[GW (G0W0@LDA)] KCl (potassium chloride) (#225), keeping the RbCl lattice: calculated band gap = 7.6 eV [expt.: unstrained KCl (rocksalt, Fm-3m): band gap 8.4 eV]
[PBE0] O6Pb2TiZr (#124): calculated band gap = 3.9 eV
[PBE+D3] A-type Lu2O3 (P-3m1): calculated band gap = 3.8 eV [expt.: Lu2O3 (Ia-3): band gap 5.5 eV (optical edge)]
[PBEsol] C3Nb4Si MAX phase, +1.2% [0001]/[1-100] shear strain: calculated band gap = 0.0 eV
[LDA] IrPdSi2 (Pmn21): calculated band gap = 0.0 eV
[PBEsol] ZrCl3 (zirconium trichloride) (#193), (11-20)-plane biaxial strain: +2%: calculated band gap = 0.0 eV
[r2SCAN] Co2Mn2N (#123): calculated band gap = 0.0 eV
[revPBE] HfTi3O8 (Cmmm), +1.5% uniaxial strain along [010], other dimensions held: calculated band gap = 2.1 eV
[PBE0@PBE] hexagonal zinc selenide: calculated band gap = 2.9 eV [expt.: band gap 2.8 eV (wurtzite)]
[TPSS] MoSSe (#187): calculated band gap = 0.7 eV [expt.: MoSSe (P3m1): optical gap 1.78 eV (film, 1 layer, 0 K, photoluminescence of the neutral exciton)]
[GW (G0W0@PBE)] AlBN2 (#187): calculated band gap = 4.0 eV
[PBE] VPBr, sheet: calculated band gap = 0.0 eV
[HSEsol] Ca2TiSnO6 (P4/mmm): calculated band gap = 3.3 eV
[PBE] Cd3Mg2O8Zn3 (#156), uniaxial strain ∥ [0001]: -1.2%: calculated band gap = 0.4 eV
[rev-vdW-DF2] Mo3O12W (#6), +3.6% [100]/[001] shear strain: calculated band gap = 1.4 eV
[HSE06@PBE] In4SSeTe2 (#6): calculated band gap = 0.8 eV
[PBEsol] AuO6ScSn2 (#25), external pressure of 7.5 GPa (remark: doubtful: the gap is so narrow that the bands may be crossed or inverted): calculated band gap = 0.1 eV
[LDA] Al7Te10 (#155), (10-10) plane strained biaxially by +1%, remaining dimensions unchanged: calculated band gap = 1.3 eV
[HSE06] cubic perovskite rubidium zinc fluoride (#221): calculated band gap = 6.4 eV
[vdW-DF2] PbS (lead sulfide), 2D sheet: calculated band gap = 1.7 eV
[PBEsol+D3(BJ)] MgSe2Zn (#160): calculated band gap = 1.5 eV
[GW (G0W0@PBE)] BiF4K (#166): calculated band gap = 7.3 eV
[LDA] AlN2Sc (#12), (001)-plane biaxial strain: +1%: calculated band gap = 0.6 eV
[GW (G0W0@PBE)] wurtzite gallium nitride (#186), (0001)-plane biaxial strain: +3%: calculated band gap = 2.6 eV [expt.: unstrained GaN (2H, P63mc): band gap 3.39 eV (direct)]
[PBE] Fe2Ni5 (#12): calculated band gap = 0.0 eV
[LDA] Cd4S3Se (#156), external pressure of 2 GPa: calculated band gap = 0.7 eV
[rSCAN] CaO12PbSb4 (#162): calculated band gap = 2.9 eV
[PBE] AsBi2In5P2 (#8), keeping the In5P2AsSb2 lattice: calculated band gap = 0.0 eV
[PBE+D3(BJ)] AsCdGeP (#160), external pressure of 2 GPa: calculated band gap = 0.0 eV
[HSE06@PBE] MoSe2Te2W (#187), uniaxially strained by +2% along [11-20], zero transverse strain: calculated band gap = 1.2 eV
[PBE] C8Si5Zr3 (#81), (100)-plane biaxial strain: +1%: calculated band gap = 0.4 eV
[PBE0] CdCs2O6SSe (#160): calculated band gap = 5.6 eV